Crystal	Symmetry	Theory	Volume [Å³ per atom]	experiment
monoclinic Pb6S5Se	C2/m	LDA	25	-
hexagonal SrAgSb	P63/mmc	r2SCAN	29	volume = 27.93 Å³/atom (diffraction)
rhombohedral Ba2MgCu	R3m	MACE-MPA-0 (machine-learned potential)	42	-
cubic ordered Sr0.5Ca0.5Cu	Fm-3m	r2SCAN	24	-